Computed values

Mo2IrCo (space group P4/mmm, No. 123) by r²SCAN+rVV10 (remark: doubtful: it includes the strain energy of another functional's geometry) => E_f -0.08 eV atom⁻¹
Zr2Fe (space group I4/mmm, No. 139) by DFT (PBEsol) => E_f -0.11 eV atom⁻¹
SiGeS4 (space group I-4, No. 82), (1+1) SL by HSEsol => calculated Eg 3.52 eV
V4Cr (space group R-3m, No. 166) by OFR2 => density of states within about 0.4 eV of the Fermi energy 1.346 states/eV per atom
WFe3 (space group Cmcm, No. 63) by TM (remark: doubtful: it includes the strain energy of another functional's geometry) => E_f 0.08 eV atom⁻¹
MgTaPtAu (space group P4mm, No. 99), (1+1) SL by MACE-MPA-0 (machine-learned potential) => polycrystalline shear modulus in the Voigt-Reuss-Hill approximation 54.66 GPa, Young's modulus (Voigt–Reuss–Hill average) 144.5 GPa, max. Γ phonon freq. (computed cell) 258.1 cm-1, νH 0.321, polycrystalline longitudinal elastic wave velocity vl 3.757 km/s, polycrystalline transverse sound velocity 1.927 km/s
HfPd (space group P4/nmm, No. 129) by DFT (r2SCAN) => E_f -0.64 eV atom⁻¹; vs observed: HfPd (Cmcm): formation enthalpy -134.8 kJ/mol, or -0.6986 eV/atom (high-temperature mixing calorimetry at 1400 K)
Sc4Cu2ZnAl (space group R-3m, No. 166) by HISS => calculated Eg 0.00 eV
DyCuOSe (space group P4/nmm) by DFT (r2SCAN) => E_f -2.14 eV atom⁻¹
TiIrRh (space group P2/m, No. 10), (1+1) SL by vdW-DF2 (remark: doubtful: it includes the strain energy of another functional's geometry) => E_f -0.63 eV atom⁻¹
BaAg2Sb2 (space group I4/mmm, No. 139) by SCAN (remark: doubtful: it includes the strain energy of another functional's geometry) => E_f -0.55 eV atom⁻¹
ZrCuSiAs-type LaZnAsO by DFT (PBEsol) => calculated Eg 0.46 eV; vs observed: band gap 1.5 eV (tetragonal ZrCuSiAs-type, quoted from earlier work)